## CuHf6N4 (space group Cmcm)
r2SCAN results
V/N: 13.4 A^3/atom

## Ca1 O11 Ta4 (space group #182)
r2SCAN results
V/N: 12.9 A^3/atom
lab value: volume 12.84 Å³/atom (diffraction)

## Pt3 Sc2 Si2 (space group #55)
r2SCAN results
V/N: 16.0 A^3/atom
lab value: volume 15.87 Å³/atom (298 K, diffraction)

## Al4 Cd1 O7 (space group #15)
HSE06 results
V/N: 12.2 A^3/atom

## Ag2ZnSnSe2S2 (space group P1)
r2SCAN+rVV10 results
V/N: 24.2 A^3/atom

## Mn1 S4 Zn3 (space group #156)
r2SCAN+rVV10 results
V/N: 19.8 A^3/atom

## Al1 Ga1 O2 (space group #46)
r2SCAN results
V/N: 12.7 A^3/atom

## N2 O1 Si2 (space group #36)
r2SCAN results
V/N: 11.8 A^3/atom
lab value: volume 11.82 Å³/atom (diffraction)

## η6-Cu5Sn4
r2SCAN+rVV10 results
V/N: 17.2 A^3/atom

## Cu3 Ga3 Se2 Te4 (space group #5)
r2SCAN+rVV10 results
V/N: 25.1 A^3/atom

## Ag2 Ge1 Hg1 S2 Te2 (space group #5)
r2SCAN results
V/N: 27.1 A^3/atom

## Ba2 S3 Zn1 (space group #62)
r2SCAN results
V/N: 26.9 A^3/atom
lab value: volume 26.74 Å³/atom (diffraction)

## Li1 O6 Sb1 Te1 (space group #146)
r2SCAN results
V/N: 11.0 A^3/atom

## ZnAl4 (space group R-3m)
r2SCAN results
V/N: 15.6 A^3/atom

## Al1 Bi3 S6 (space group #11)
r2SCAN+rVV10 results
V/N: 24.5 A^3/atom

## Br1 N3 Rb2 (space group #127)
r2SCAN+rVV10 results
V/N: 23.2 A^3/atom